DFT results

Formula & Symmetry & Theory & Remark & Result & lab value \\
\hline
W$_4$Ag & I4/mmm, No. 139 & EAM (force field) & - & elastic constant C44 141.0 GPa & - \\
HfTaC2 & P4/mmm & PET-OMat-S (machine-learned potential) & - & elastic constant C44 168.6 GPa & - \\
Sn2Si3Ge5 & R3m & GFN1-xTB (tight binding) & - & elastic constant C44 25.62 GPa; Poisson's ratio (Hill average) 0.307; Vickers hardness (empirical estimate) 4.560 GPa & - \\
Zn$_2$SeTe & P3m1, No. 156 & PET-MAD-S 1.6 (machine-learned potential) & - & elastic constant C44 21.99 GPa & - \\
rhombohedral LaAlO$_3$ & R-3c, No. 167 & GGA-PBE & - & elastic constant C44 92.05 GPa; Poisson's ratio (Hill average) 0.344; longitudinal speed of sound in a polycrystal 6.436 km/s; transverse speed of sound in a polycrystal 3.136 km/s; elastic Debye temperature 469.6 K & C44 = 121 GPa (Brillouin scattering and ultrasound) \\
CoIrNi$_2$Si$_8$ & R-3m, No. 166 & MACE-MPA-0 (machine-learned potential) & - & elastic constant C44 51.07 GPa; highest zone-centre vibration of the computed cell 348.7 cm⁻¹; Poisson's ratio (Hill average) 0.376; longitudinal speed of sound in a polycrystal 6.353 km/s; transverse speed of sound in a polycrystal 2.834 km/s; elastic Debye temperature 396.4 K & - \\
Co$_4$AgPd$_3$ & R-3m, No. 166 & MACE-MPA-0 (machine-learned potential) & - & elastic constant C44 65.39 GPa; highest zone-centre vibration of the computed cell 241.9 cm⁻¹; energy of mixing from CoAg and CoPd in the R-3m structure 18.13 meV/atom; Poisson's ratio (Hill average) 0.311; longitudinal speed of sound in a polycrystal 5.072 km/s; transverse speed of sound in a polycrystal 2.658 km/s & - \\
CuInTe2 & I-42d & PBE+D3(BJ) & doubtful & elastic constant C44 26.43 GPa; Poisson's ratio (Hill average) 0.331; longitudinal speed of sound in a polycrystal 3.566 km/s; transverse speed of sound in a polycrystal 1.791 km/s; elastic Debye temperature 191.7 K & Poisson's ratio = 0.313, longitudinal speed of sound = 3.516 km/s (polycrystal, 295 K, ultrasonic pulse-echo), transverse speed of sound = 1.853 km/s (polycrystal, 295 K, ultrasonic pulse-echo), Debye temperature = 191.4 K (T to 0 K limit) \\
InAl$_2$GaO$_6$ & R3, No. 146 & SevenNet-l3i5 (machine-learned potential) & - & elastic constant C44 87.30 GPa; highest zone-centre vibration of the computed cell 681.1 cm⁻¹; energy of mixing from InGa3O6 and InAl3O6 in the R3 structure 1.565 meV/atom; Poisson's ratio (Hill average) 0.282; longitudinal speed of sound in a polycrystal 7.645 km/s; transverse speed of sound in a polycrystal 4.214 km/s & - \\
ScSbSe$_2$Te & R3m, No. 160 & MACE-MPA-0+D3(BJ) (machine-learned potential) & - & elastic constant C44 30.37 GPa; Poisson's ratio (Hill average) 0.259 & - \\
rhombohedral As & - & DFT-LDA & - & elastic constant C44 60.51 GPa; Poisson's ratio (Hill average) 0.207 & C44 = 22.57 GPa (295 K, quoted from Pace et al.) \\
Hg$_2$SSe & P3m1, No. 156 & PET-MAD-S 1.6 (machine-learned potential) & - & elastic constant C44 12.22 GPa; Poisson's ratio (Hill average) 0.370; longitudinal speed of sound in a polycrystal 3.008 km/s; transverse speed of sound in a polycrystal 1.367 km/s; elastic Debye temperature 151.2 K & - \\
MgZn$_5$O$_6$ & P-3m1, No. 164 & MACE-MPA-0 (machine-learned potential) & - & elastic constant C44 59.00 GPa; Poisson's ratio (Hill average) 0.326 & - \\
In$_4$AlP$_3$As$_2$ & R3m, No. 160 & PET-OMAD-S+D3(BJ) (machine-learned potential) & - & elastic constant C44 25.31 GPa; Poisson's ratio (Hill average) 0.309; Vickers hardness (empirical estimate) 4.455 GPa; longitudinal speed of sound in a polycrystal 4.670 km/s; transverse speed of sound in a polycrystal 2.453 km/s; elastic Debye temperature 280.5 K & - \\
MgZnCd4O6 & P3m1 & MACE-MPA-0 (machine-learned potential) & - & elastic constant C44 19.10 GPa; highest zone-centre vibration of the computed cell 541.7 cm⁻¹; energy of mixing from MgZn5O6 and MgCd5O6 in the P3m1 structure 19.00 meV/atom & - \\
Cd$_5$S$_4$Te & R3m, No. 160 & GGA-PBEsol & - & elastic constant C44 13.23 GPa & - \\
Ti$_4$CN$_3$ & P4/mmm, No. 123 & PET-OMat-S (machine-learned potential) & - & elastic constant C44 162.7 GPa; Poisson's ratio (Hill average) 0.230; longitudinal speed of sound in a polycrystal 9.741 km/s; transverse speed of sound in a polycrystal 5.768 km/s; elastic Debye temperature 890.2 K & - \\
Sc$_4$InN$_5$ & I4/mmm, No. 139 & GGA-PBEsol & - & elastic constant C44 146.3 GPa & - \\
InAlO$_3$ & R3c, No. 161 & SevenNet-l3i5+D3(BJ) (machine-learned potential) & - & elastic constant C44 89.83 GPa; highest zone-centre vibration of the computed cell 689.3 cm⁻¹; Poisson's ratio (Hill average) 0.264; longitudinal speed of sound in a polycrystal 7.051 km/s; transverse speed of sound in a polycrystal 3.993 km/s; elastic Debye temperature 607.0 K & - \\
InGaSb$_2$ & P3m1, No. 156 & GGA-PBEsol & doubtful & elastic constant C44 19.43 GPa; Poisson's ratio (Hill average) 0.280; Vickers hardness (empirical estimate) 3.578 GPa; longitudinal speed of sound in a polycrystal 3.708 km/s; transverse speed of sound in a polycrystal 2.051 km/s; elastic Debye temperature 215.3 K & - \\
CaMgTe$_2$ & P3m1, No. 156 & PET-OMAD-S (machine-learned potential) & - & elastic constant C44 3.37 GPa; Poisson's ratio (Hill average) 0.415; longitudinal speed of sound in a polycrystal 3.080 km/s; transverse speed of sound in a polycrystal 1.174 km/s; elastic Debye temperature 117.9 K & - \\
Pb4SnSe4Te & R3m & PET-OMat-S (machine-learned potential) & - & elastic constant C44 29.45 GPa; Poisson's ratio (Hill average) 0.276; longitudinal speed of sound in a polycrystal 2.954 km/s; transverse speed of sound in a polycrystal 1.643 km/s; elastic Debye temperature 174.1 K & Pb0.8Sn0.2Se0.8Te0.2 (alloy, Fm-3m): Debye temperature = 189.3 K (from elastic constants, from measured sound speeds) \\
CoPdNi & P3m1 & MACE-MPA-0 (machine-learned potential) & - & elastic constant C44 82.43 GPa; Poisson's ratio (Hill average) 0.299; longitudinal speed of sound in a polycrystal 5.581 km/s; transverse speed of sound in a polycrystal 2.990 km/s; elastic Debye temperature 426.5 K & - \\
CuInSn2O6 & R3 & MACE-MPA-0 (machine-learned potential) & - & elastic constant C44 34.40 GPa; Poisson's ratio (Hill average) 0.321; longitudinal speed of sound in a polycrystal 5.120 km/s; transverse speed of sound in a polycrystal 2.627 km/s; elastic Debye temperature 374.6 K & - \\